Simulation summary

GeAs₂O₄F₂ (C2/c) / DFT (PBE) / volume per atom: 18.9 Å3/atom
YbIrB₄ (Cmmm) / r2SCAN meta-GGA / volume per atom: 10.0 Å3/atom
Cs₃PS₄ (I4̄3m) / r2SCAN+rVV10 / volume per atom: 34.6 Å3/atom
NaFeS₂ (P4₁2₁2) / r2SCAN meta-GGA / volume per atom: 22.5 Å3/atom [lab value: NaFeS2 (I222): volume = 22.84 Å³/atom (diffraction)]
Ba₇CaYFe (P3̄m1) / r2SCAN meta-GGA / volume per atom: 54.0 Å3/atom
RbBaFe₄As₄ (P4/mmm) / r2SCAN meta-GGA / volume per atom: 22.2 Å3/atom
NaCa₂CmTe₄ (I4/mmm) / r2SCAN meta-GGA / volume per atom: 32.4 Å3/atom
Na₂LaIO₆ (R3̄) / r2SCAN+rVV10 / volume per atom: 13.7 Å3/atom
Pb₂MgF₆ (I4/mmm) / PBE0 / volume per atom: 13.7 Å3/atom
CsCoO2 (Pna21) / r2SCAN+U / volume per atom: 18.1 Å3/atom
WFe2 (P63/mmc) / DFT (PBE) / volume per atom: 12.2 Å3/atom
YOs₂IrB₂ (Cmmm) / DFT (PBE) / volume per atom: 13.5 Å3/atom
Fe₂NiGa (P4₂/mmc) / DFT (PBE) / volume per atom: 11.9 Å3/atom [lab value: Fe2NiGa (Fm-3m): volume = 12.07 Å³/atom (diffraction)]
Fe(NH3)(NH2)Cl (P1) / r2SCAN+rVV10 / volume per atom: 10.1 Å3/atom
KB2H7 (C2), no spin / DFT (PBE) / volume per atom: 12.0 Å3/atom
Ta2NS2 (P-3m1) / r2SCAN+rVV10 / volume per atom: 16.0 Å3/atom
Ti2V3P3 (P63/mcm) / r2SCAN meta-GGA / volume per atom: 13.4 Å3/atom
TlNi(CN)₃ (C2), spin-paired calculation / r2SCAN meta-GGA / volume per atom: 18.6 Å3/atom
Zn2B2O5 (P-1) / r2SCAN meta-GGA / volume per atom: 9.6 Å3/atom
Li₄BaMgTe₄ (P2/m) / HSEsol / volume per atom: 27.0 Å3/atom
Ac₃Pt₄Ge₄ (Pmmm) / r2SCAN meta-GGA / volume per atom: 22.8 Å3/atom
NaMo3S6 (P6322) / r2SCAN meta-GGA / volume per atom: 20.2 Å3/atom
CsPbSn (I4̄) / r2SCAN meta-GGA / volume per atom: 48.2 Å3/atom
HfHg₂ (I4/mmm) / r2SCAN meta-GGA / volume per atom: 21.0 Å3/atom
K2Ni3Se4 (Fddd) / DFT (PBE) / volume per atom: 24.3 Å3/atom
Na₄OI₂ (I4/mmm) / HSE06 hybrid DFT / volume per atom: 24.9 Å3/atom [lab value: volume = 24.67 Å³/atom (diffraction)]
Ba₂ZnO₃ (Cmcm) / r2SCAN meta-GGA / volume per atom: 18.1 Å3/atom [lab value: Ba2ZnO3 (C2/c): volume = 17.36 Å³/atom (diffraction)]
LiSiBO₄ (C222₁) / r2SCAN meta-GGA / volume per atom: 9.4 Å3/atom [lab value: LiSiBO4 (I-4): volume = 9.29 Å³/atom (diffraction)]
Fr₂BeVF₆ (Pmc2₁) / r2SCAN+U / volume per atom: 19.8 Å3/atom
Ru4Pt4Sb (Pmma) / r2SCAN meta-GGA / volume per atom: 15.9 Å3/atom
GeSbI₂ (P3m1) / r2SCAN meta-GGA / volume per atom: 37.3 Å3/atom
rubidium ferrite (Ima2) / r2SCAN+U+rVV10 / volume per atom: 16.7 Å3/atom [lab value: RbFeO2 (Pbca): volume = 16.86 Å³/atom (298 K, diffraction)]